DFT results

Crystal	Space group	Case	Method	Remark	Result	experimental value
orthorhombic NaTaO3	Pnma	+1% uniaxial strain along [001]	DFT-PBE	without LO-TO splitting	highest-frequency Γ mode without LO–TO splitting 913 cm-1	-
Cd₃Zn₂S₄Se	No. 160	-	revPBE+D3(BJ)	-	average electron effective mass 0.13 m₀	-
cesium zinc tin sulfide Cs₆ZnSnS₆	No. 8	-	PET-MAD-S 1.6 (machine-learned potential)	-	volume 36.7 Å^3/atom	-
ZnMn2O4	Imma	-0.5% biaxial strain in the (001) plane	DFT (LDA)	-	maximum local spin moment 4.470 μ_B	-
B12GeC2	Cm	-	GLLB-SC	doubtful	reciprocal of the direction-averaged inverse hole effective mass 0.821 m₀	-
Ag2Au7Sn2Bi	P3m1	-	PW91	-	electronic DOS in a window of about ±0.4 eV centered on the Fermi energy 0.275 states/eV per atom	-
zirconium tin telluride ZrSnTe₄	No. 65	-	revTPSS	doubtful: it includes the strain energy of another functional's geometry	heat of formation -0.35 eV/atom	-
magnesium titanate	No. 140	-	DFT-PBE	-	volume 10.6 Å^3/atom	MgTiO3 (R-3): volume 10.26 Å³/atom (diffraction)
lanthanum bismuth aluminum oxide LaBiAl₂O₆	No. 132	under an applied pressure of 12 GPa	DFT-PBEsol	-	average electron effective mass 0.45 m₀	-
magnesium zinc selenide MgZnSe₂	No. 156	-	GLLB-SC	-	computed bandgap energy 3.08 eV	-
LiVOS	No. 156	-	DFT-PBEsol	doubtful	electronic DOS in a window of about ±0.2 eV centered on the Fermi energy 0.290 states/eV per atom	-
lead zirconate	No. 221	fixed PbTiO₃ cell	PBE+U	-	computed bandgap energy 2.47 eV	-
Mg3Zn5O8	P3m1	+2% uniaxial strain along [1-100]	DFT-PBEsol	-	volume 11.9 Å^3/atom	-
LiNbO3	Pm-3m	-	BLYP	doubtful: the differences between the cells may be largely numerical noise or rounding	reciprocal of the direction-averaged inverse hole effective mass 1.642 m₀	-
wurtzite cadmium telluride	-	-	WC	without LO-TO splitting	highest-frequency Γ mode without LO–TO splitting 156 cm-1	CdTe (F-43m): highest zone-centre phonon 141 cm⁻¹ (Raman scattering)
Bi3SbTe6	-	sheet, +2% uniaxial strain along a shortest lattice vector, other dimensions held	DFT-r2SCAN	doubtful	VBM depth below vacuum 5.55 eV	-
MgCdAlGa₃O₈	No. 160	-	DFT-PBEsol	-	average electron effective mass 0.26 m₀	-
copper cobalt tin selenide	No. 42	under an applied pressure of 3 GPa	DFT-PBEsol	-	electronic DOS in a window of about ±0.4 eV centered on the Fermi energy 0.491 states/eV per atom; maximum local spin moment 1.690 μ_B	-
normal spinel magnesium orthotitanate	No. 227	-	DFT-PBEsol	-	K0 160 GPa	bulk modulus 166 GPa (cubic inverse spinel, powder, 300 K, high-pressure XRD)
half-Heusler ErNiSb	No. 216	-	PBE+U	-	volume 21.0 Å^3/atom	volume 20.55 Å³/atom (diffraction)
Co₈Sb₃As	No. 99	ferromagnetic configuration	DFT-PBEsol	-	electronic DOS in a window of about ±0.4 eV centered on the Fermi energy 1.317 states/eV per atom	-
MgSnO3	Pm-3m	-	DFT-PBEsol	-	volume 13.0 Å^3/atom	-
rubidium lanthanum sulfide RbLaS₂	No. 166	-	DFT-PBEsol	-	ε(0) 12.6	-
marcasite FeS2	Pnnm	+1.6% uniaxial strain along [001]	DFT-PBE	-	a-axis length 4.412 Å; lattice parameter b 5.404 Å; c 3.444 Å; calculated density 4.851 g/cc; average distance from each atom to its closest neighbor 2.226 Å; shortest bond length from S to its first coordination sphere 2.226 Å	FeS2 (marcasite, Pnnm): a = 4.447, b = 5.429, c = 3.385 Å (single crystal, 160 K, Pnnm setting, single-crystal X-ray diffraction, on the paper's own axes); unstrained FeS2 (marcasite, Pnnm): density 4.85 g/cm³ (specific gravity)
In₂PAs	No. 115	-	PET-OMat-S (machine-learned potential)	-	structural energy difference relative to the R-3m form -218.5 meV/atom	-
tantalum disulfide	-	isolated sheet, biaxially strained in plane by +1.5%	MS2	-	electronic DOS in a window of about ±0.2 eV centered on the Fermi energy 0.774 states/eV per atom; E(ε) − E(0) 7.165 meV/atom; average in-plane stress σ2D (+ tensile, − compressive) 2.369 N/m	-
zirconium hafnium nitride ZrHfN₂	No. 59	-	PET-OMat-S (machine-learned potential)	-	K0 238 GPa	-
Ga₂TeSe	No. 186	biaxial ε∥ = -1.5%, (0001) plane	PBE+D3(BJ)	-	lowest optical phonon frequency at Γ (imaginary shown as negative) 16.92 cm-1	-
InGaPAs	No. 8	biaxial ε∥ = +3%, (001) plane	DFT-PBE	-	longest In–X distance (X = first-shell neighbor) 2.695 Å; strain along the (001) plane normal -2.217 %	-
silver lead tin oxide Ag₂PbSnO₄	No. 164	under an applied pressure of 4 GPa	revPBE	-	electronic DOS in a window of about ±0.2 eV centered on the Fermi energy 0.321 states/eV per atom	-
bismuth-IV	-	biaxial ε∥ = +0.75%, (100) plane	DFT-PBEsol	-	a-axis length 11.14 Å; lattice parameter b 6.663 Å; c 6.671 Å; calculated density 11.21 g/cc; average distance from each atom to its closest neighbor 3.309 Å; shortest bond length from Bi to its first coordination sphere 3.255 Å	Bi (Cmce): a = 4.53, c = 4.87 Å (film, 1 layer, 295 K, STM, on the paper's own axes); unstrained Bi (trigonal, R-3m): density 9.75 g/cm³ (298 K)
gallium aluminum arsenide GaAl₃As₄	No. 10	biaxial ε∥ = -1%, (100) plane	DFT-PBE	-	a-axis length 6.132 Å; lattice parameter b 3.763 Å; c 6.510 Å; calculated density 4.978 g/cc; average distance from each atom to its closest neighbor 2.637 Å; shortest bond length from As to its first coordination sphere 2.614 Å	-